Simulation summary

crystal & symmetry & case & method & volume per atom [Å3/atom] & experiment \\
\hline
cubic NiPd$_3$Si$_8$ & Pm-3m, #221 & - & DFT-r2SCAN & 15.3 & - \\
ZrNbTiN3 & P6322 & - & DFT-PBEsol & 10.9 & - \\
tetragonal ScTiNi$_4$Al$_2$ & P4/mmm, #123 & - & r²SCAN+rVV10 & 12.9 & - \\
trigonal SiC & P3m1, #156 & - & DFT-PBEsol & 10.3 & SiC (R3m): volume = 10.35 Å³/atom (diffraction) \\
CaSnO3 & R-3 & -2% biaxial strain in the (0001) plane & DFT (LDA) & 12.8 & unstrained CaSnO3 (R-3): volume = 13.29 Å³/atom (diffraction) \\
rhombohedral Cd$_5$SeTe$_4$ & R3m, #160 & (0001)-plane biaxial strain: -3% & Stillinger-Weber (force field) & 31.4 & - \\
cubic TaMoW$_2$ & Fm-3m, #225 & - & optB88-vdW & 16.5 & - \\
Mg3SSe2 & Immm & - & DFT (LDA) & 18.7 & - \\
tetragonal K$_2$CaMgAs$_2$ & P-4m2, #115 & - & DFT-r2SCAN & 29.9 & - \\
tetragonal Ti$_2$AgCu & P4mm, #99 & - & DFT-PBEsol & 15.1 & - \\
orthorhombic W$_2$IrNi & Pmm2, #25 & - & DFT-HSE06 & 14.0 & - \\
orthorhombic Cr$_2$Ni$_3$Pt$_3$ & Fmmm, #69 & - & MACE-MPA-0 (machine-learned potential) & 13.4 & - \\
rhombohedral Zr$_3$S$_2$Se$_4$ & R3, #146 & at 0.5 GPa & vdW-DF3-opt1 & 23.4 & - \\
monoclinic InWN$_3$ & P2$_1$/m, #11 & - & DFT-PBEsol & 15.2 & - \\
orthorhombic SnO$_2$ & Pbca, #61 & (001)-plane biaxial strain: +1% & DFT-r2SCAN & 11.1 & unstrained SnO2 (P42/mnm): volume = 11.92 Å³/atom (diffraction) \\
tetragonal FeCo$_2$PdN & P4/mmm, #123 & - & MACE-MPA-0 (machine-learned potential) & 10.8 & - \\
orthorhombic Zn$_2$CdHgS$_3$Se & Amm2, #38 & - & DFT-r2SCAN & 23.2 & - \\
Pb2Be2SSe3 & P3m1 & - & DFT-PBEsol & 24.1 & - \\
BeMg3S4 & Cm & - & SevenNet-l3i5 (machine-learned potential) & 20.8 & - \\
LaAg4Si2 & I4/mmm & - & PET-OMat-S (machine-learned potential) & 19.4 & - \\
RuGa2 & Fddd & - & SCAN+rVV10 & 13.7 & - \\
Al3PAs2 & Cmc21 & - & PET-OMat-S (machine-learned potential) & 22.6 & - \\
tetragonal ZrSnO$_4$ & I4$_1$md, #109 & - & MS1 & 12.7 & - \\
rhombohedral VPbO$_2$ & R-3m, #166 & +1% uniaxial deformation along [11-20] & DFT-r2SCAN & 14.4 & - \\
orthorhombic Cu2GeSe3 & Imm2 & -0.5% biaxial strain in the (001) plane & DFT-r2SCAN & 21.5 & unstrained Cu2GeSe3 (Cc): volume = 21.48 Å³/atom (293 K, diffraction) \\
trigonal Pt$_3$Se$_4$Te$_2$ & P3m1, #156 & at 1 GPa & rVV10 & 22.8 & - \\
tetragonal KAuO & I4/mmm, #139 & - & MACE-MPA-0 (machine-learned potential) & 23.5 & - \\
Al4N2PSb & Pm & +0.5% uniaxial strain along [001] & DFT-r2SCAN & 16.2 & - \\
monoclinic Pd$_3$Ag & C2/m, #12 & - & r²SCAN+D3(BJ) & 15.1 & - \\
1T-PtS$_2$ & - & (10-10)-plane biaxial strain: +3% & HSE06+D3 & 19.5 & unstrained PtS2 (P-3m1): volume = 18.26 Å³/atom (diffraction) \\
MoMnAl & I4mm & - & DFT-PBEsol & 13.2 & - \\
orthorhombic CaZn$_2$GaAl & F222, #22 & - & MACE-MPA-0 (machine-learned potential) & 19.3 & - \\